Relaxed structures from a DFT study of Rh on W's site in WSe2 (P63/mmc)

They can include metastable forms and reference structures, such as a clean host or a free molecule. Learned potentials proposed many of the starting structures, and made any amorphous part.

A periodic cell (RhSe36W17, charge +1, net moment 2 μB), relaxed in DD-RSH-CAM:
54
Lattice="9.9001 0 0 4.95 8.5737 0 0 0 13.1509" pbc="T T T"
Se 4.967 0.945 1.608
Se 3.268 3.796 1.639
Se 6.583 3.821 1.623
Se 4.949 6.65 1.621
Se 8.275 6.685 1.587
Se 11.546 6.691 1.601
Se 1.655 0.914 1.665
Se 8.332 0.998 1.719
Se 9.87 3.84 1.665
W 3.319 1.866 3.285
W 6.554 1.932 3.285
Rh 10.032 1.984 3.284
W 4.93 4.752 3.284
W 8.192 4.83 3.285
W 11.524 4.808 3.284
W 6.627 7.538 3.284
W 9.91 7.627 3.284
W 13.196 7.561 3.283
Se 1.655 0.914 4.904
Se 8.333 0.997 4.85
Se 3.268 3.797 4.929
Se 6.583 3.821 4.947
Se 9.87 3.84 4.902
Se 4.949 6.649 4.946
Se 4.966 0.944 4.962
Se 8.274 6.685 4.981
Se 11.547 6.691 4.967
Se 3.296 1.902 8.205
Se 6.598 1.902 8.205
Se 9.897 1.903 8.206
Se 4.945 4.76 8.207
Se 8.246 4.76 8.206
Se 11.546 4.761 8.205
Se 6.596 7.619 8.207
Se 9.898 7.62 8.208
Se 13.197 7.62 8.205
W 1.651 0.956 9.86
W 4.953 0.957 9.86
W 8.253 0.956 9.86
W 3.3 3.812 9.86
W 6.602 3.812 9.86
W 9.902 3.813 9.859
W 4.951 6.672 9.86
W 8.252 6.671 9.86
W 11.554 6.671 9.86
Se 3.296 1.902 11.515
Se 6.598 1.903 11.515
Se 9.897 1.903 11.514
Se 4.945 4.76 11.512
Se 8.247 4.76 11.513
Se 11.545 4.761 11.514
Se 6.596 7.619 11.513
Se 9.898 7.619 11.511
Se 13.197 7.62 11.514

A periodic cell (RhSe36W17, charge +1), relaxed in DD-RSH-CAM:
54
Lattice="9.9001 0 0 4.95 8.5737 0 0 0 13.1509" pbc="T T T"
Se 8.287 6.694 1.538
Se 4.957 0.938 1.602
Se 3.269 3.795 1.645
Se 6.589 3.815 1.621
Se 4.947 6.654 1.617
Se 11.536 6.686 1.601
Se 1.669 0.891 1.681
Se 9.855 3.871 1.674
Se 8.343 1.006 1.755
W 3.331 1.865 3.285
W 6.533 1.93 3.285
Rh 10.053 2.006 3.284
W 4.943 4.758 3.284
W 11.528 4.814 3.284
W 8.152 4.896 3.284
W 6.658 7.466 3.284
W 13.191 7.543 3.283
W 9.891 7.619 3.284
Se 8.344 1.004 4.814
Se 1.668 0.89 4.888
Se 3.269 3.795 4.923
Se 6.59 3.815 4.948
Se 9.856 3.872 4.893
Se 4.956 0.937 4.967
Se 4.946 6.652 4.95
Se 8.287 6.693 5.03
Se 11.537 6.685 4.967
Se 3.295 1.902 8.206
Se 6.598 1.903 8.206
Se 9.897 1.903 8.206
Se 4.944 4.758 8.207
Se 8.245 4.76 8.208
Se 11.546 4.76 8.206
Se 6.595 7.619 8.209
Se 9.898 7.621 8.211
Se 13.196 7.62 8.206
W 1.651 0.956 9.86
W 4.952 0.958 9.86
W 8.254 0.956 9.86
W 3.3 3.811 9.86
W 6.6 3.812 9.86
W 9.902 3.812 9.859
W 4.95 6.67 9.859
W 8.251 6.671 9.86
W 11.554 6.67 9.86
Se 3.296 1.902 11.514
Se 6.598 1.902 11.514
Se 9.897 1.903 11.514
Se 4.943 4.759 11.512
Se 8.246 4.759 11.511
Se 11.545 4.76 11.514
Se 6.595 7.618 11.511
Se 9.899 7.619 11.509
Se 13.197 7.62 11.513

A periodic cell (RhSe36W17, net moment 3 μB), relaxed in DD-RSH-CAM with forces of up to 0.13 eV/Å left:
54
Lattice="9.9001 0 0 4.95 8.5737 0 0 0 13.1509" pbc="T T T"
Se 1.726 0.918 1.633
Se 4.951 0.91 1.612
Se 8.191 0.946 1.642
Se 3.294 3.811 1.645
Se 6.589 3.82 1.64
Se 11.536 6.643 1.618
Se 4.956 6.69 1.645
Se 8.274 6.65 1.602
Se 9.88 3.744 1.716
Rh 9.906 1.552 3.252
W 3.354 1.896 3.289
W 6.529 1.909 3.288
W 4.94 4.771 3.292
W 8.209 4.802 3.303
W 11.557 4.782 3.302
W 6.665 7.603 3.285
W 9.899 7.583 3.292
W 13.151 7.613 3.285
Se 1.711 0.931 4.928
Se 8.21 0.962 4.912
Se 3.3 3.808 4.944
Se 6.583 3.815 4.949
Se 9.88 3.793 4.919
Se 4.955 6.698 4.929
Se 4.952 0.911 4.968
Se 8.267 6.667 4.984
Se 11.545 6.659 4.967
Se 3.298 1.897 8.207
Se 6.598 1.897 8.207
Se 9.898 1.896 8.205
Se 4.947 4.756 8.206
Se 8.248 4.753 8.204
Se 11.546 4.753 8.204
Se 6.597 7.612 8.207
Se 9.899 7.612 8.208
Se 13.197 7.613 8.206
W 1.653 0.949 9.861
W 4.953 0.95 9.861
W 8.254 0.949 9.861
W 3.302 3.808 9.86
W 6.603 3.808 9.86
W 9.903 3.805 9.86
W 4.952 6.665 9.861
W 8.253 6.662 9.86
W 11.554 6.662 9.86
Se 3.298 1.897 11.515
Se 6.598 1.897 11.515
Se 9.898 1.896 11.516
Se 4.947 4.755 11.515
Se 8.249 4.752 11.516
Se 11.545 4.752 11.517
Se 6.598 7.611 11.515
Se 9.898 7.61 11.513
Se 13.197 7.612 11.516
